First-principles data

We ran PW91 on the (11$\bar{2}$0) wurtzite magnesium telluride surface (16.0 Å thick film) and found that its specific surface energy is 0.32 J m-2. When a neutral Ru-on-Se antisite in RuSeTe (space group Pmn21) (24-atom cell, from the pure elements) is calculated with SevenNet-l3i5 (machine-learned potential), the formation enthalpy is 2.93 eV. We ran DFT-LDA on the (11-20) surface of GaAlN2 (space group R3m) (9.5 Å film) and found that its theoretical E$_{gap}$ is 2.00 eV. We ran GGA-PBE on SnHf3O8 (space group Immm) and found that its directionally averaged hole effective mass (harmonic mean) is 1.989 m_e. We ran vdW-DF-cx on the (11$\bar{2}$0) rhombohedral LiCrSSe surface (space group R3m) (3.6 Å thick film) and found that its largest atomic spin magnetic moment is 2.916 Bohr magnetons. We ran r2SCAN meta-GGA on tetragonal TaNb$_2$C$_3$ (space group I4/mmm) and found that its density of electronic states g(E) within roughly 0.2 eV on either side of the Fermi level is 0.283 states/eV per atom. When cubic Nb$_4$CN$_3$ (space group Pm$\bar{3}$m) is calculated with MACE-MPA-0 (machine-learned potential), the formation energy per atom is -0.81 eV atom⁻¹. We ran r2SCAN meta-GGA on orthorhombic CaZrTe$_3$ (space group Pnma) (remark: doubtful: it includes the strain energy of another functional's geometry) and found that its formation energy per atom is -1.30 eV atom⁻¹. We ran r²SCAN+rVV10 on the (010) surface of V3Ga (space group Cmmm) (6.2 Å film) (remark: doubtful: it includes the strain energy of another functional's geometry) and found that its specific surface energy is 2.32 J m-2. We ran DFT-LDA on neutral interstitial O (O$_\text{i}$) in 2H-tungsten diselenide (24-atom simulation cell, W-rich chemical potentials) (remark: doubtful: it includes the strain energy of another functional's geometry) and found that its formation enthalpy is -0.87 eV. We ran r²SCAN+rVV10 on orthorhombic TiSi (titanium monosilicide) (space group Cmmm) and found that its density of electronic states g(E) within roughly 0.2 eV on either side of the Fermi level is 0.507 states/eV per atom. When the (010) orthorhombic magnesium silicon nitride surface (space group Pna2$_1$) (9.7 Å thick film) is calculated with HSE06@PBE, the ionisation energy is 6.40 eV. We ran GGA-PBEsol on the (11$\bar{2}$0) rhombohedral ordered HgS$_{0.2}$Se$_{0.8}$ surface (space group R3m) (4.3 Å thick film) and found that its ⟨d$_{NN}$⟩ is 2.547 Å, its slab thickness d between the centres of the outermost atoms is 2.663 Å and its shortest interatomic distance d$_{min}$ is 2.461 Å. We ran GGA-PBE on the (001) rock-salt lutetium bismuthide surface (space group Fm$\bar{3}$m) (9.3 Å thick film) and found that its ⟨d$_{NN}$⟩ is 3.048 Å, its slab thickness d between the centres of the outermost atoms is 6.497 Å and its shortest interatomic distance d$_{min}$ is 2.980 Å. When a Na dopant on a Mg site (NaMg) (12-fold site) in monoclinic Mg$_3$Al$_2$N$_4$ (space group C2/c) (dopant: Na, 8.33%) is calculated with GGA-PBE (remark: doubtful: the moment doesn't fit the electron count, so bands are partly filled on this k-mesh), the total spin moment m$_s$ of the cell is 0.587 Bohr magnetons and the largest atomic spin magnetic moment is 0.050 Bohr magnetons. We ran GGA-PBE on cubic boron arsenide (space group F$\bar{4}$3m) and found that its total (electronic + ionic) dielectric constant is 10.0. When the (100) monoclinic YSc$_2$In$_2$N$_5$ surface (space group C2/m) (9.5 Å thick film) is calculated with GGA-PBE, the specific surface energy is 1.99 J m-2. When the (11$\bar{2}$0) trigonal AuNiSb$_2$ surface (space group P$\bar{3}$m1) (6.3 Å thick film) is calculated with PET-OMat-S (machine-learned potential), the specific surface energy is 0.66 J m-2. We ran GGA-PBE on the (110) B2 ScAg surface (7.3 Å thick film) and found that its ⟨d$_{NN}$⟩ is 2.904 Å, its slab thickness d between the centres of the outermost atoms is 4.794 Å and its shortest interatomic distance d$_{min}$ is 2.858 Å. When Co substituting for Cu in delafossite CuInO2 (space group R-3m) (1 in 7) is calculated with DFT-LDA, the total spin moment m$_s$ of the cell is 2.074 Bohr magnetons and the largest atomic spin magnetic moment is 1.950 Bohr magnetons. When an I dopant on a S site (IS) (4-fold site) in tetragonal KCu$_4$S$_3$ (space group P4/mmm) (1-in-12 replacement) is calculated with DFT-LDA, the density of electronic states g(E) within roughly 0.4 eV on either side of the Fermi level is 0.411 states/eV per atom. When double perovskite Na$_2$LiAlH$_6$ is calculated with HSE06@PBE, the theoretical widest DOS gap near the Fermi level E$_F$ is 3.801 eV and the theoretical ε(lowest unoccupied) − ε(highest occupied) is 3.801 eV. We ran r2SCAN meta-GGA on the (110) cubic CsKS surface (space group F$\bar{4}$3m) (8.2 Å thick film) and found that its electron affinity (EA) is 1.25 eV. We ran GGA-PBE on hexagonal YNb$_6$Sn$_6$ (space group P6/mmm) and found that its lattice constant a is 5.795 Å and its c lattice constant is 9.614 Å. In experiments on YNb6Sn6 (P6/mmm), a = 5.75, c = 9.5 Å (293 K, diffraction).